DFT results

In the lab, Rh2FeSn (I4/mmm) shows a saturation moment per atom of 0.925 μB. When tetragonal Heusler Rh2FeSn is calculated with DFT-r2SCAN, the largest atomic moment is 3.39 μB, the magnetisation is 0.81 T, the size of the spin polarisation at Fermi level is 8 % and the lead of parallel spins over the best other order is 130 meV per magnetic atom. We ran DFT-HSE06 on LiBiBr4 (space group C2/m) and found that its calculated band gap is 3.02 eV. When CuHgInTe3 (space group I-42d) is calculated with r2SCAN+rVV10, the bulk modulus is 49 GPa. We ran DD-RSH-CAM with spin-orbit coupling on ZnBe2S3 (space group Fdd2) and found that its calculated band gap is 4.68 eV.